DFT results

We ran SevenNet-0+D3(BJ) (machine-learned potential) on diphosphorus triselenide (P2Se3) (P21/c) and found that its formation energy is 0.0 eV atom⁻¹.
When Tl3Cu5O4 (C2) is calculated with MACE-MPA-0 (machine-learned potential), the formation energy is -0.5 eV atom⁻¹.
We ran MACE-MPA-0 (machine-learned potential) on La4Se3S2O2 (Amm2) and found that its formation energy is -2.2 eV atom⁻¹.
When tungsten mononitride (WN) (P63/mmc) is calculated with PET-OMat-S (machine-learned potential), the formation energy is 0.0 eV atom⁻¹. As measured, WN (δ, WC-type, P-6m2) has a formation enthalpy of -24.5 kJ/mol (298 K).
We ran DFT-LDA on delta-AuSn (remark: doubtful: it includes the strain energy of another functional's geometry) and found that its formation energy is -0.1 eV atom⁻¹. When AuSn (P63/mmc) is measured, the formation enthalpy is -30.5 kJ/mol (hexagonal, 298 K).
When CaSe2 (I4/mmm) is calculated with MACE-MPA-0 (machine-learned potential), the formation energy is -1.2 eV atom⁻¹.
When In2CS (P3m1) is calculated with DFT-LDA, the formation energy is 0.2 eV atom⁻¹.
When MgO (Fm-3m) is calculated with r²SCAN+rVV10, the formation energy is -3.1 eV atom⁻¹. Experimentally, it has a formation enthalpy of -601.7 kJ/mol (298 K, Kubaschewski thermochemical tables).
We ran LAK on YGaAl2N4 (Cm) and found that its formation energy is -1.2 eV atom⁻¹.
We ran SevenNet-l3i5 (machine-learned potential) on Bi4O3S3 (P2/m) and found that its formation energy is -0.6 eV atom⁻¹.
We ran GGA-PBEsol on Ga3AsSb2 (I-4m2) and found that its formation energy is -0.2 eV atom⁻¹.
We ran GGA-PBE on Pb3S2Se (P3m1) and found that its formation energy is -0.4 eV atom⁻¹.
We ran PET-OMAD-S (machine-learned potential) on NiAs-type titanium monosulfide and found that its formation energy is -1.6 eV atom⁻¹. In the lab, it shows a formation enthalpy of -65 kcal/mol (298 K).
When ZrTa2Nb2N5 (R3m) is calculated with PET-OMat-S (machine-learned potential), the formation energy is -1.1 eV atom⁻¹.
We ran PET-MAD-S 1.6 (machine-learned potential) on Cd3ZnS3Se (P3m1) and found that its formation energy is -0.8 eV atom⁻¹.
We ran PET-OMat-S (machine-learned potential) on C15 CaAl2 (Fd-3m) and found that its formation energy is -0.3 eV atom⁻¹. Experimentally, it has a formation enthalpy of -100 kJ/mol.
We ran r²SCAN on PbHgSSe (P4/mmm) and found that its formation energy is -0.4 eV atom⁻¹.
When TaGe2Sb (R3m) is calculated with DFT-LDA, the formation energy is 0.2 eV atom⁻¹.
When Fe5Co3Pt2 (R-3m) is calculated with RPBE (remark: doubtful: it includes the strain energy of another functional's geometry), the formation energy is -0.1 eV atom⁻¹.
When InGa5P6 (Cm) is calculated with PET-OMat-S (machine-learned potential), the formation energy is -0.4 eV atom⁻¹.
When GaSb (P63/mmc) is calculated with DFT-LDA, the formation energy is 0.0 eV atom⁻¹. Measurements on GaSb (F-43m) find a formation enthalpy of -43.9 kJ/mol (298 K).
We ran GGA-PBEsol on Rb3FeF6 (I4/mmm) and found that its formation energy is -2.5 eV atom⁻¹.
We ran GGA-PBE on AlGa2N3 (P3m1) and found that its formation energy is -0.7 eV atom⁻¹.
We ran r²SCAN on rutile (titanium dioxide) (remark: doubtful: it includes the strain energy of another functional's geometry) and found that its formation energy is -3.3 eV atom⁻¹. Experimentally, it has a formation enthalpy of -943.9 kJ/mol (298 K, CODATA review of thermochemical data).